Formula & Space group & Case & experiment & Method & Calculated bandgap [eV] \\
\hline
WPd$_4$ & I4/m, No. 87 & at the lattice parameters of WNi$_4$ & - & HISS & 0.00 \\
LuNiAl$_2$ & Cmcm, No. 63 & at the lattice parameters of LuNiIn$_2$ & - & r²SCAN & 0.00 \\
MoIr3 & P63/mmc & +3% uniaxial strain along [1-100] & - & HSE06 & 0.00 \\
MgSnS$_2$ & P4/nmm, No. 129 & at the lattice parameters of MgSnSe$_2$ & - & HSE06 & 1.48 \\
CuOF & C2/m, No. 12 & - & - & HSE12s & 0.00 \\
N & P21 & at 4 GPa & N2 (Pa-3): optical gap = 8.5 eV (film, 6 K, VUV absorption) & HSE06+D3 & 8.50 \\
Sr$_3$TiFe$_2$O$_9$ & P4/mmm, No. 123 & +1.6% [110] uniaxial strain & - & HSE06 & 0.00 \\
RbCdCl$_2$Br & P4/mmm, No. 123 & - & - & r2SCAN0 & 3.85 \\